Calculated properties

ordered Ba0.5Sr0.5InSb [P-3m1] by PET-MAD-S 1.6 (machine-learned potential) (remark: without LO-TO splitting) -> highest optical phonon frequency at Γ 144 1/cm
B2Ru3U [P6/mmm] by MS-B86bl -> volume per atom 13 A^3/atom [experiment: volume 12.81 Å³/atom (diffraction)]
Y3Fe2Au [P4/mmm] by DFT-HSE06 (remark: doubtful) -> E_f -0.3 eV atom⁻¹
Co12La [I4/mmm] by DFT-r2SCAN -> density of states within about 0.4 eV of the Fermi energy 0.990 states/eV per atom, spin polarisation near the Fermi level -70.14 %, maximum atom-resolved spin moment 1.964 μB
orthorhombic caesium lead bromide by BEEF-vdW -> calculated smallest direct gap 3.097 eV
Cu6Ni [R-3] by DFT-r2SCAN -> E_f 0.0 eV atom⁻¹
Sr4Ca2SnGeSe8 [C2/m], +1.2% shear strain between [001] and [010] by DFT-r2SCAN -> CBM effective mass 0.32 m₀
C3Hf4O [R-3m] by SevenNet-0 (machine-learned potential) -> frequency of the lowest Γ-point optical mode (negative values denote imaginary frequencies) 65.05 1/cm